Computed values

crystal; space group; case; method; remark; result; measured
Cs2AgNbS4 (010) surface; Fddd; 17.6 Å film; LDA; -; ionization potential (IP) 4.7 eV; -
KCdN3O6; R3; neutral O interstitial, 33-atom cell; HSE06; -; "calculated largest spacing between adjacent energy levels near the Fermi level 3.985 eV; calculated energy gap between occupied and unoccupied states 3.985 eV"; -
Hf2ZrFe9; R-3m; substitutional Mo on the Zr site (MoZr), 1 in 4; PBEsol; -; "density of states within about 0.4 eV of the Fermi energy 1.118 states/eV per atom; spin polarization around the Fermi energy -11.08 %; total spin magnetic moment of the cell 47.43 Bohr magnetons; maximum site-projected spin moment 1.723 Bohr magnetons"; -
rock salt HfN; Fm-3m; -; r²SCAN-L; -; density of states within about 0.4 eV of the Fermi energy 0.290 states/eV per atom; -
In2BiSbTe4; P2/m; neutral missing Te atom (VTe) (next to 1 Bi, 3 In and 2 Sb), 32-atom cell, from the pure elements; r²SCAN+D4; doubtful: it includes the strain energy of another functional's geometry; formation energy 0.9 eV; -
Ba2SrMg; P4/mmm; -; PBEsol; -; density of states within about 0.4 eV of the Fermi energy 1.301 states/eV per atom; -
MoCo2Al (110) surface; Fm-3m; 10.3 Å film; r2SCAN; -; calculated band gap 0.0 eV; -
Ti2CuSn; P4/mmm; -; PBEsol; -; density of states within about 0.4 eV of the Fermi energy 1.010 states/eV per atom; -
Ge2Si5C (010) surface; Cm; 5.5 Å film; r2SCAN; doubtful: the cells may differ in a second way, such as a distortion that only some of them made, so their differences needn't come from the stated change; ionization potential (IP) 5.1 eV; -
Ru2IrCuAl4; P4/mmm; substitutional Ga on the Al site (GaAl), 1 in 16; r2SCAN; -; density of states within about 0.4 eV of the Fermi energy 0.296 states/eV per atom; -
HgZn3S3Se; R3m; -; r2SCAN; -; hole effective mass (harmonic mean over directions) 0.390 m_0; -
ScTi4In5; P4/mmm; -; MACE-MPA-0 (machine-learned potential); -; atomic volume 20 A^3/atom; -
Zr2Sn2S7Se; P3m1; substitutional Br on the S site (BrS) (site 5 of 7), 3.57% Br; r²SCAN+D3(BJ); doubtful; "total spin magnetic moment of the cell 0.272 Bohr magnetons; maximum site-projected spin moment 0.037 Bohr magnetons"; -
Ga7Te10; R32; -; PET-OMat-S+D3(BJ) (machine-learned potential); -; enthalpy of formation -0.3 eV per atom; formation enthalpy = -958 kJ/mol, or -0.584 eV per atom (relying on a tabulated enthalpy of Ga₂Te₃, at 298 K, by the electromotive force method)
La3IrPt2 (100) surface; C2/m; 20.6 Å film; PBEsol; -; density of states within about 0.2 eV of the Fermi energy 0.637 states/eV per atom; -
ErNiC2; Amm2; -; PBEsol+SOC; -; "density of states within about 0.2 eV of the Fermi energy 1.921 states/eV per atom; maximum site-projected spin moment 2.398 Bohr magnetons; largest single-atom μ_orb (magnitude) 3.159 Bohr magnetons"; -
In5GaP2As4; P3m1; neutral As-on-P antisite (next to 3 Ga and 1 In), 48-atom cell, from the pure elements; r2SCAN; -; formation energy -0.2 eV; -
Si5GeC4; Imm2; -; PBEsol; -; atomic volume 12 A^3/atom; -
ZrPt6Ag; P4/mmm; -; r²SCAN+SOC; -; density of states within about 0.4 eV of the Fermi energy 0.765 states/eV per atom; -
WZ InP; -; substitutional Ir on the In site (IrIn), 1 in 18; r2SCAN; -; "lattice parameter a 4.146 Å; c lattice constant 6.808 Å; mean dopant–neighbour distance over the 4 closest atoms 2.287 Å; ΔV_atom/V_atom -1.631 %"; -
MnSb4Se7; C2/m; I substituting for Se (next to 1 Mn and 3 Sb), 1 in 21; LDA; "not the ground state; doubtful: the moment doesn't fit the electron count, so bands are partly filled on this k-mesh"; "total spin magnetic moment of the cell 14.5 Bohr magnetons; maximum site-projected spin moment 4.059 Bohr magnetons"; -
Ni9Sn2Sb; I4/mmm; neutral missing Sn atom (VSn), 48-atom cell, from the pure elements; LDA; doubtful: it includes the strain energy of another functional's geometry; formation energy 3.6 eV; -
Ni5SiSe2; -; neutral Ni on the Se site (NiSe) in a sheet, 32-atom cell, from the pure elements; PBEsol; -; formation energy 3.2 eV; -
Zr5Ga2Sb; Fmmm; neutral Ga on the Zr site (GaZr) (11-fold site), 32-atom cell; AM05; -; density of states within about 0.4 eV of the Fermi energy 1.032 states/eV per atom; -